Simulation summary

[PET-OMAD-S (machine-learned potential)] Ga2Al5As5Sb2 (space group R3m, no. 160) (remark: without LO-TO splitting): top optical phonon = 366 cm-1
[MACE-MPA-0 (machine-learned potential)] CaCu5-type YCu5 (space group P6/mmm): volume = 15 Å³/atom; vs experiment: volume = 14.81 Å³/atom (diffraction)
[DFT (PBEsol)] Sc2InGaO6 (space group P-3m1, no. 164), +1.6% biaxial strain in (0001), no Poisson relaxation: calculated band gap = 1.9 eV
[DFT (PBEsol)] MnP (manganese phosphide) (space group Pnma, no. 62): density of states within about 0.2 eV of the Fermi level = 1.053 states/eV per atom
[DFT-LDA] wurtzite aluminum phosphide: mean electron mass = 0.32 m_e
[WC] Rh2Cu (space group I4/mcm): density of states within about 0.2 eV of the Fermi level = 1.529 states/eV per atom, spin polarisation near the Fermi level = -3.91 %, largest spin moment on one atom = 0.720 μB
[PBE+U] Fe5AgF12 (space group Cmmm): largest spin moment on one atom = 4.070 μB
[r2SCAN meta-GGA] TaMoS2Se2 (space group P-6m2, no. 187) (remark: doubtful: it includes the strain energy of another functional's geometry): energy of formation = -0.9 eV/atom
[r2SCAN+D3(BJ)] BiIr2NbS8 (space group Pmn21, no. 31): volume = 21 Å³/atom
[SevenNet-0 (machine-learned potential)] germanium-IV, pressure: 2 GPa: lowest optical phonon at the zone centre (negative if imaginary) = 48.60 cm⁻¹
[PET-MAD-S 1.6 (machine-learned potential)] CdAs (space group P63mc, no. 186): volume = 27 Å³/atom
[r2SCAN meta-GGA] Ta2Si3C2Ge3 (space group R3m): density of states within about 0.2 eV of the Fermi level = 0.469 states/eV per atom
[DFT (PBEsol)] SnSi5C6 (space group P3m1): calculated smallest direct gap = 2.357 eV
[r2SCAN meta-GGA] In2GaAlSb4 (space group P-4m2), +1% uniaxial strain along [001]: mean transverse strain = -0.314 %
[DFT (PBEsol)] CdGeSe3, sheet: density of states within about 0.2 eV of the Fermi level = 0.433 states/eV per atom
[PET-OMAD-S (machine-learned potential)] GaAlSb2 (space group P3m1, no. 156) (remark: without LO-TO splitting): top optical phonon = 309 cm-1
[DFT-LDA] SbBiO4 (space group Cmcm, no. 63): mean electron mass = 0.88 m_e
[DFT (PBEsol)] CsCl-type MnPd, +1.5% biaxial strain in (001), no Poisson relaxation: mean distance to the nearest neighbour = 2.668 Å, shortest distance from Mn to its first shell of neighbours = 2.668 Å, longest distance from Mn to its first shell of neighbours = 2.668 Å
[PET-MAD-S 1.6 (machine-learned potential)] NaPbSi (space group P63/mmc) (remark: without LO-TO splitting): top optical phonon = 210 cm-1
[GW (G0W0@PBE)] SnSi4C5 (space group P3m1), at 1.5 GPa: calculated band gap = 1.3 eV
[DFT (PBE)] CuGaSi (space group F-43m, no. 216), keeping the AgGaSi lattice: mean distance to the nearest neighbour = 2.652 Å, mean distance from the Cu site to its 4 nearest neighbours = 2.652 Å
[DFT (PBE)] KCaCO3F (space group P-6m2, no. 187), (0001) biaxial strain, ε = -2% (remark: doubtful): hole mass (harmonic mean over directions) = 1.442 m_e
[MACE-MPA-0+D3(BJ) (machine-learned potential)] PbSrTi2O6 (space group Fm-3m, no. 225): energy of formation = -3.0 eV/atom
[DFT (PBE)] Fe5Co3Pt2 (space group R-3m): energy of formation = -0.1 eV/atom